Computed values

Formula, Space group, Case, Functional, Remark, Result, measured
Cd3S2Se, R3m, -, DFT-HSE06, -, calculated smallest direct gap 1.726 eV, -
Rb2Cu2SeTe, P-6m2, -, PET-MAD-S 1.6 (machine-learned potential), -, cell volume per atom 29 A^3/atom, -
Cd3BiI3, Pm, -, PET-OMat-S (machine-learned potential), without LO-TO splitting, highest optical phonon frequency at Γ 153 cm^-1, -
MgIrAgAl, F-43m, on the lattice of MgIrRhAl, MACE-MPA-0 (machine-learned potential), -, lowest zone-center optical phonon frequency (negative if imaginary) 139.2 cm^-1, -
SrSiTeO6, P-6c2, lattice fixed to that of BaSiTeO6, DFT-r2SCAN, -, lowest zone-center optical phonon frequency (negative if imaginary) 47.24 cm^-1; average high-frequency dielectric constant 3.067; orientationally averaged refractive index in the long-wavelength limit 1.751; Δn (ne − no) -0.128, -
Ti2W, I4/mmm, under biaxial strain of +3% in the (001) plane, HISS, -, cell volume per atom 17 A^3/atom, -
NbRh, P4/mmm, -, BEEF-vdW, -, cell volume per atom 16 A^3/atom, volume = 15.38 Å³/atom (diffraction)
BaCaHf2O6, Imm2, -, DD-PBE0, -, calculated smallest direct gap 6.303 eV, -
Li4Cl3Br, Pm-3m, "+2.4% biaxial strain in the (001) plane, other dimensions held", WC, -, strain energy 3.693 meV atom⁻¹; avg. in-plane stress (+ = tension) 1.709 GPa, -
BaLa2Se3, P-3m1, -, DFT-PBEsol, -, cell volume per atom 29 A^3/atom, -
PbCd2ZnSe4, Pm, under biaxial strain of +1.2% in the (001) plane, DFT-HSE06, -, calculated band gap Eg 1.2 eV, -
D022 niobium trialuminide, -, under biaxial strain of -2.4% in the (110) plane, DFT-r2SCAN, -, lowest zone-center optical phonon frequency (negative if imaginary) 187.9 cm^-1, -
hexagonal iron germanide, P6/mmm, under uniaxial strain of -3.6% in the [1-100] direction, HSEsol, -, N(E) within ~0.2 eV of EF 0.327 states/eV per atom; spin polarization around the Fermi energy -6.52 %; max. atomic spin moment ms 2.807 Bohr magnetons; strain energy 14.53 meV atom⁻¹; axial stress under uniaxial loading (tensile positive) -8.588 GPa, "unstrained FeGe (P6/mmm): ordered moment = 1.6 μB (single crystal, for Fe, 4.2 K, single-crystal neutron diffraction)"
Zn3STe2, Imm2, -, BEEF-vdW, doubtful, hole effective mass mh* harmonically averaged over directions 0.212 m0, -
MgSnPAs, I212121, -, DFT (LDA), -, formation energy -0.3 eV/atom, -
hexagonal osmium monoboride, -, -, DFT-r2SCAN, -, crystallographic density Dx 16.19 g cm⁻³; average nearest-neighbor distance 2.196 Å; unit-cell edge length a 2.883 Å; c lattice constant 2.866 Å; average Os-site bond length (6 nearest neighbors) 2.196 Å, "a = 2.876, c = 2.873 Å"